DFT results

According to PBE0, InNbO4 (indium orthoniobate) [P2/c] has a unit-cell edge length a of 4.844 Å, a length of lattice vector b of 5.789 Å, a cell parameter along the c axis of 5.139 Å and a lattice angle β of 91.10 degrees. When it is measured, a = 4.836, b = 5.771, c = 5.144 Å (powder X-ray diffraction, on the paper's own axes).
According to optB88-vdW, LaOBr (lanthanum oxide bromide) [P4/nmm] has a unit-cell edge length a of 4.154 Å and a cell parameter along the c axis of 7.471 Å. Experiment gives it a = 4.159 Å (PbFCl type).
According to r²SCANh, CeCu2Si2 [I4/mmm] has a unit-cell edge length a of 4.093 Å and a cell parameter along the c axis of 9.886 Å. As measured, it has a = 4.1, c = 9.924 Å (ThCr2Si2 type, powder, 300 K, X-ray diffraction).
At the LDA level, As2O5 (arsenic anhydride) [P212121] shows a unit-cell edge length a of 4.610 Å, a length of lattice vector b of 8.376 Å and a cell parameter along the c axis of 8.662 Å. When it is measured, a = 4.626, b = 8.449, c = 8.646 Å (diffraction, on the paper's own axes).
According to AM05, orthorhombic caesium lead bromide has a unit-cell edge length a of 8.436 Å, a length of lattice vector b of 11.767 Å and a cell parameter along the c axis of 8.181 Å. In experiments on CsPbBr3 (Pnma), a = 5.874 Å (perovskite, on the paper's own axes).
At the GGA-PBE level, SrBi2Nb2O9 [Cmc21] shows a unit-cell edge length a of 25.343 Å and a length of lattice vector b of 5.624 Å. In experiments on it, a = 25, b = 5.506, c = 5.506 Å (diffraction, on the paper's own axes).
At the HSEsol level, delafossite copper aluminum dioxide [R-3m] shows a unit-cell edge length a of 2.834 Å and a cell parameter along the c axis of 16.792 Å. Experiment gives CuAlO2 (R-3m) a = 2.854, c = 16.926 Å (delafossite, single crystal, hexagonal setting, single-crystal X-ray diffraction).
At the r²SCAN+D4 level, NdN [Fm-3m] shows a unit-cell edge length a of 5.144 Å. In experiments on it, a = 5.15 Å (NaCl type).
According to rev-vdW-DF2, CsCl-type RhGa has a unit-cell edge length a of 3.021 Å. When it is measured, a = 3.01 Å (CsCl type).
At the MS2 level, δ-TiH2 [Fm-3m] shows a unit-cell edge length a of 4.399 Å. When it is measured, a = 4.44 Å (fcc, made by self-propagating combustion synthesis, X-ray diffraction).
According to LAK, KY(TeO3)2 [Pnma] has a unit-cell edge length a of 13.767 Å, a length of lattice vector b of 6.028 Å and a cell parameter along the c axis of 8.675 Å. In experiments on it, a = 13.563, b = 5.991, c = 8.56 Å (298 K, diffraction, on the paper's own axes).
At the r²SCANh level, pyrophanite (MnTiO3) [R-3] shows a unit-cell edge length a of 5.114 Å and a cell parameter along the c axis of 14.231 Å. Measurements on it find a = 5.155, c = 14.18 Å (pyrophanite, ilmenite type, 298 K, X-ray diffraction).
According to LDA, KB6 (potassium hexaboride) [Pm-3m] has a unit-cell edge length a of 4.161 Å. Experiment gives KB6 (Pm-3m) a = 4.232 Å.
At the LAK level, Na2In2GeS6 [Cc] shows a unit-cell edge length a of 12.336 Å, a length of lattice vector b of 7.828 Å, a cell parameter along the c axis of 12.522 Å and a lattice angle β of 109.43 degrees. In the lab, it shows a = 12.165, b = 7.821, c = 12.236 Å (single crystal, 293 K, single-crystal X-ray diffraction, on the paper's own axes).
According to PBE0, V5Ge3 [I4/mcm] has a unit-cell edge length a of 9.695 Å and a cell parameter along the c axis of 4.841 Å. Experiment gives V5Ge3 (I4/mcm) a = 9.566, c = 4.841 Å (polycrystal, powder X-ray diffraction).
According to vdW-DF2, CaZnOS (calcium zinc oxysulfide) [P63mc] has a unit-cell edge length a of 3.825 Å and a cell parameter along the c axis of 11.747 Å. Experimentally, it has a = 3.757 Å (hexagonal).
At the optB88-vdW level, C14 Laves phase TiCr2 shows a unit-cell edge length a of 4.866 Å and a cell parameter along the c axis of 7.793 Å. Measurements on TiCr2 (P63/mmc) find a = 4.932, c = 7.961 Å (MgZn2 type (C14), high-temperature form).
At the optB86b-vdW level, ferruccite (sodium borofluoride) shows a unit-cell edge length a of 6.816 Å, a length of lattice vector b of 6.154 Å and a cell parameter along the c axis of 6.826 Å. Experiment gives it a = 6.842, b = 6.272, c = 6.795 Å (293 K, synchrotron powder XRD, on the paper's own axes).
According to rVV10, monoclinic thallium gallium selenide [C2/c] (remark: it relaxed far from the starting structure) has a unit-cell edge length a of 10.973 Å, a length of lattice vector b of 10.969 Å, a cell parameter along the c axis of 15.836 Å and a lattice angle β of 102.97 degrees. In experiments on it, a = 10.772, b = 10.771, c = 15.636 Å (monoclinic layered, literature crystal structure, on the paper's own axes).
At the PBE+D3 level, Tl2Hg3Se4 [C2/c] shows a unit-cell edge length a of 12.010 Å, a length of lattice vector b of 7.011 Å, a cell parameter along the c axis of 13.276 Å and a lattice angle β of 116.65 degrees.
According to LAK, orthorhombic Ni4B3 has a unit-cell edge length a of 12.014 Å, a length of lattice vector b of 2.993 Å and a cell parameter along the c axis of 6.625 Å. In the lab, Ni4B3 (Pnma) shows a = 11.954, b = 2.982, c = 6.568 Å (diffraction, on the paper's own axes).
At the HSE level, CsCl-type GdRh shows a unit-cell edge length a of 3.457 Å. When it is measured, a = 3.44 Å (CsCl type).
At the LDA level, c-zirconium(IV) oxide shows a unit-cell edge length a of 5.026 Å. When it is measured, a = 5.27 Å (cubic fluorite, high-temperature phase).
According to vdW-DF3-opt2, K3Mo10O30 [C2/m] has a unit-cell edge length a of 18.245 Å, a length of lattice vector b of 7.557 Å, a cell parameter along the c axis of 9.900 Å and a lattice angle β of 117.80 degrees.